First-principles data

formula & space group & theory & remark & calculated energy gap [eV] & measured \\
\hline
SrGeO3 & P-1 & HSE06 & - & 5.25 & SrGeO3 (cubic perovskite, Pm-3m): band gap = 2.7 eV \\
orthorhombic WCd$_7$As$_{16}$ & I222 & r2SCAN+rVV10 & - & 0.11 & - \\
orthorhombic BaTe & Cmcm & HSE06+D3 & - & 1.86 & - \\
perovskite BaHfS$_3$ & - & HSE06 & - & 1.68 & - \\
triclinic TlNiAlBr$_6$ & P$\bar{1}$ & HSE06 & - & 3.06 & - \\
La3CuSnSe3 & Cc & HSE06 & - & 0.68 & - \\
trigonal Pm$_4$O$_5$Se & P$\bar{3}$m1 & an optimally tuned hybrid & 4f levels left out & 4.03 & - \\
trigonal Ti$_2$SnO$_6$ & P$\bar{3}$1m & DD-r2SCANH with spin-orbit coupling & - & 3.92 & - \\
rhombohedral Na$_2$Ba$_3$HgPo$_2$Te$_2$ & R$\bar{3}$m & G0W0 with spin-orbit coupling & - & 2.12 & - \\
triclinic Zn$_8$P$_2$SeS$_3$Br$_2$ & P1 & HSE06 & - & 2.74 & - \\
RHO-type zeolite SiO2 & Im-3m & HSE06 & - & 7.53 & SiO2 (phase not stated): band gap = 9.0 eV (300 K) \\
Li3CuMgBeAl4Se2S8 & P1 & DD-r2SCANH with spin-orbit coupling & - & 4.86 & - \\
triclinic Ag$_5$Cd$_3$MnAlGe$_2$Te$_6$Se$_6$ & P1 & HSE06 & - & 0.81 & - \\
orthorhombic Sc$_4$Si$_2$N & Pbam & PBEsol & - & 0.00 & - \\
TiNbO3(PO4) & P21 & HSE06 & - & 3.93 & - \\
rhombohedral CuSbS$_3$ & R$\bar{3}$ & DD-r2SCANH with spin-orbit coupling & - & 0.71 & - \\
monoclinic YAl$_3$Te$_6$ & P2/m & G0W0 with spin-orbit coupling & - & 1.89 & - \\
cubic Sc$_3$AsS$_3$ & I4$_1$32 & HSE06 & - & 0.77 & - \\
triclinic La$_{12}$OsMo$_{11}$N$_{36}$ & P1 & HSEsol & - & 1.28 & - \\
monoclinic Mn$_2$ZrF$_8$·6H$_2$O & C2/c & r2SCAN+U+rVV10 & - & 4.23 & - \\
hexagonal RbTaO$_3$ & P6$_3$/mmc & HSE06 & - & 3.75 & - \\
orthorhombic Li$_2$Cu$_2$SiTe$_3$Se & Pnma & HSE06 & - & 1.55 & - \\
orthorhombic KBa$_2$La$_2$(BO$_3$)$_3$Te & C222$_1$ & HSE06 & - & 3.81 & - \\
orthorhombic Ni$_3$Sb$_5$ & Cmc2$_1$ & r2SCAN & - & 0.00 & - \\